Calculated properties

tetragonal ScAgOSe (P4/nmm, No. 129) | HSEsol | enthalpy of formation: -2.0 eV per atom
tetragonal Ga8Fe17MnTa6 (I4mm, No. 107) | r2SCAN (remark: the magnetic order is undecided) | largest local moment: 3.03 Bohr magnetons | volume magnetization μ_0M: 0.00 T | absolute spin polarisation at the Fermi level: 3 % | energetic preference for ferromagnetism over the lowest-lying alternative ordering: -111 meV per magnetic atom
Cs2NaNi3RhTe6 (R-3m) | r2SCAN | total magnetic moment per atom: 0.0 μB per atom
tetragonal Cs8Sb (I4/m, No. 87), (410) face | r2SCAN (remark: perhaps lowered by a distortion) | surface formation energy: 0.0 J/m2
monoclinic NbTaO5 (Cc, No. 9) | r2SCAN | bulk modulus: 131 GPa
orthorhombic InNi3Y3Sb2 (Imm2, No. 44) | Meep, on r²SCAN | extinction ratio of the wire grid at 365 nm: 29.3 dB | WGP transmission T (λ = 365 nm): 65 %
orthorhombic ErSi (Pnma, No. 62) | r2SCAN | atomic volume: 21 Å3/atom; vs experimental value: ErSi (Cmcm): volume = 20.52 Å³/atom (diffraction)
chalcopyrite MgSiN2 (I-42d, No. 122), temperature: 300, grain: 20, mass of: Si, mass: 72.6 | Boltzmann equation in r²SCAN+rVV10, with Si's mass set to 72.6 | average lattice thermal conductivity at 300 K (BTE, r2SCAN) with the atomic mass of one element changed: 63.45 W/(m·K) | maximum directional κ_L at 300 K from the r2SCAN phonon Boltzmann transport equation with one element's mass modified: 64.31 W/(m·K) | lowest directional κ_L at 300 K (r2SCAN, phonon BTE, mass of one element altered): 63.02 W/(m·K) | κ_lat anisotropy ratio (max/min) at 300 K from the r2SCAN phonon BTE with mass substitution on a single element: 1.02 | direction-averaged κ_L at 300 K without isotope scattering (r2SCAN phonon BTE, modified atomic mass for one element): 67.06 W/(m·K) | mean relative phonon linewidth at 300 K (BTE, r2SCAN, one element's mass changed): 0.44 %